DFT results

crystal  symmetry  case  experiment  functional  remark  result
C1 N2 Ni1  Cmcm, #63  -  C1 N2 Ni1 (P63/mmc): volume 9.98 Å³/atom (293 K, diffraction)  DFT (r2SCAN)  -  volume 10 Å³ per atom
GaSi5  P-3m1  -  -  vdW-DF3-opt2  -  formation energy 0.5 eV per atom
Zr3S3Se2Te  P3m1  -0.8% biaxial strain in the (0001) plane  -  BEEF-vdW  -  volume 27 Å³ per atom
Br4 O4 Ti1 Zr1  C2, #5  -  -  MACE-MPA-0+D3(BJ) (machine-learned potential)  without LO-TO splitting  highest zone-center phonon frequency 892 cm⁻¹
Hg2 Mg2 S2 Se1 Te1  Cm, #8  -  -  hybrid DFT (HSE06)  doubtful  hole mass (harmonic mean over directions) 0.482 m_e
Al2 N4 Sc1 Y1  C2/m, #12  +4.5% biaxial strain in the (001) plane  -  LMBJ  -  calculated band gap 1.7 eV
Au1 Cu1 Rh1 Zn1  Pmmm, #47  -  -  DFT-LDA  doubtful: it relaxed to a cell whose proportions differ from the given one's by over 8%  volume 13 Å³ per atom
B2 ScCu  Pm-3m  -  -  DFT (PBEsol)  -  bulk modulus 98 GPa
S1 Zn1  P3m1, #156  -  S1 Zn1 (phase not stated): electronic permittivity 5.17; S1 Zn1 (wurtzite, P63mc): size of the birefringence 0.004 (single crystal, at 1400 nm); S1 Zn1 (zincblende, F-43m): refractive index 2.25 (at 10600 nm)  DFT (PBEsol)  -  lowest optical phonon at the zone centre (negative if imaginary) 33.09 cm⁻¹; mean electronic relative permittivity 6.060; long-wavelength refractive index (mean over directions) 2.462; birefringence (extraordinary less ordinary index) 0.013
Ca2 O6 Sb1 Y1  R3, #146  -  -  DFT (PBEsol)  -  lowest optical phonon at the zone centre (negative if imaginary) 161.8 cm⁻¹; mean electronic relative permittivity 3.988; long-wavelength refractive index (mean over directions) 1.997; birefringence (extraordinary less ordinary index) -0.029
CsNO3  R32  -  CsNO3 (P31): formation enthalpy -121.14 kcal/mol (298 K)  DFT-LDA  -  formation energy -1.3 eV per atom
Ca3SnF2  Cmcm  -  -  DFT (PBEsol)  doubtful  static dielectric constant 25
Al3 Pt1 Ru2  P4/mmm, #123  -  -  PET-OMat-S (machine-learned potential)  -  bulk modulus 192 GPa
Bi2 S1 Sb2 Se1 Te4  Cm, #8  -1% uniaxial strain along [001]  -  DD-r2SCANH  -  calculated band gap 0.8 eV
Cu2 Pt1 Rh1  Cmmm, #65  -  -  DFT (PBEsol)  -  volume 13 Å³ per atom
CsKPdO2  C2/m  -  -  DFT-LDA  -  calculated band gap 1.1 eV
Au1 V1  P4/nmm, #129  on the lattice of TiAu  -  TM  doubtful  mean Fermi velocity 2.925 10⁵ m/s
Fe1 Ga1 Rh2  P4/mmm, #123  -  -  PBEsol+DMFT  -  largest lasting moment of a d shell in the paramagnet 2.889 μB; largest instantaneous moment of a d shell 3.034 μB
Mg4 Rb1 Sb3  P4/mmm, #123  at 2 GPa  -  LC-ωPBE+SOC  without LO-TO splitting  highest zone-center phonon frequency 306 cm⁻¹
Mg1 Se1 Te1 Zn1  Cc, #9  -  -  DFT (PBEsol)  -  calculated band gap 1.7 eV
C2 Mg1 O6 Rb2  R3̄m, #166  -  -  TPSS  -  calculated smallest direct gap 4.430 eV
Al1 B1 P2  P3m1, #156  -  -  DFT (r2SCAN)  without LO-TO splitting  highest zone-center phonon frequency 734 cm⁻¹
RbCdP  P4/nmm  -  -  optPBE-vdW  -  bulk modulus 28 GPa
Li2 Nb1 O4 Ta1  P6̄m2, #187  1 + 1 superlattice  -  DFT (PBEsol)  -  mean lattice thermal conductivity at 300 K 21.85 W/(m K); lattice thermal conductivity across the c axis at 300 K 31.14 W/(m K); lattice thermal conductivity along the c axis at 300 K 3.280 W/(m K); mean lattice thermal conductivity at 300 K with a single isotope of each element 22.11 W/(m K)
Ca2Sn2SiP  P4mm  -  -  HSE03  -  density of states within about 0.2 eV of the Fermi level 0.346 states/eV per atom
V2Nb5  R-3m  -  -  DFT (r2SCAN)  -  density 8.043 g/cm³; mean distance to the nearest neighbour 2.702 Å; lattice constant a 4.540 Å; lattice constant c 19.65 Å; mean distance from the V site to its 8 nearest neighbours 2.767 Å
Ag1 Pt1  P6̄m2, #187  -  -  DFT (PBEsol)  -  resistivity times mean free path, ρλ (in the basal plane) 7.330 10⁻¹⁶ Ω m²; resistivity times mean free path, ρλ (along c) 12.89 10⁻¹⁶ Ω m²
Al1 La1 Ni4  Cmmm, #65  -  Al1 La1 Ni4 (P6/mmm): formation enthalpy -58.6 kcal/mol (aluminum solution calorimetry)  DFT-LDA  -  formation energy -0.5 eV per atom
As3 B1 In4 Sb2  Cm, #8  -  -  hybrid DFT (HSE06)  -  volume 27 Å³ per atom
Co2 Mg1 N1 Ni1  P4/mmm, #123  -  -  PBEsol+DMFT  -  largest lasting moment of a d shell in the paramagnet 0.720 μB; largest instantaneous moment of a d shell 1.505 μB; mass enhancement of the quasiparticles 2.547
Ba2In2O5  I-42m  -  Ba2In2O5 (Ima2): optical gap 2.94 eV (at an unstated temperature, by diffuse reflectance spectroscopy, on a polycrystal)  PBEsol+D3(BJ)  -  calculated band gap 1.4 eV
Ag1 Ga1 O8 Se2  C2/m, #12  -  -  DFT-LDA  -  volume 13 Å³ per atom